[LDA] W₃MoS₈ in Imm2, #44, +2.25% equibiaxial strain in (010): effective mass of electrons = 0.53 mₑ
[PBE] VCuO₄ in Imma, #74, ε_[001] = +2%, uniaxial: ΔE vs. the undeformed cell = -0.027 meV per atom, σ_uniaxial (tensile > 0) = 0.402 GPa
[PET-OMat-S (machine-learned potential)] CuPt-ordered Ga₂AsSb in R3m, #160: cell volume per atom = 26.9 Å^3/atom
[SevenNet-l3i5 (machine-learned potential)] Nb₂CO in R-3m, #166: formation energy from the elements = -1.03 eV/atom
[PBEsol] Zn₂InAlO₅ in P6₃/mmc, #194: formation energy from the elements = -1.95 eV/atom
[r²SCAN] barium dioxide (BaO₂) in Pnma, #62, at 4.5 gigapascals: unit cell dimension a = 8.431 Å, b lattice parameter = 5.278 Å, cell parameter along the c axis = 4.242 Å, density ρ = 5.958 g/cm^3, ⟨d_NN⟩ = 1.799 Å, shortest O–X distance (X in the first shell) = 1.461 Å; vs lab value: BaO2 (tetragonal, I4/mmm) at ambient pressure: density 5.43 g/cm³
[PBE] KLaHf2O6 in I-42m: directionally averaged hole effective mass (harmonic mean) = 1.259 mₑ
[PBE] LaYRh₆Al₄ in P6/mmm, #191, lattice parameters set to LaYRh₆Sn₄ values: ⟨d_NN⟩ = 2.768 Å, average of the 6 shortest interatomic distances from the Al site = 2.656 Å
[r²SCAN] CdVO₃ in Cmcm, #63, optimized starting from the Cmc2_1 phase: formation energy from the elements = -2.12 eV/atom
[PBE] zinc blende gallium(III) nitride in F-43m, #216: calculated minimum direct band gap = 1.564 eV; vs lab value: band gap 3.3 eV (zincblende, 0 K, direct)
[r²SCAN] NbN in Fm-3m: cell volume per atom = 10.7 Å^3/atom; vs lab value: volume 10.50 Å³/atom (diffraction)
[PBE] GaAlO₃ in R3c, #161, uniaxial strain ∥ [0001]: -3%, transverse dimensions constant: ΔE vs. the undeformed cell = 10.66 meV per atom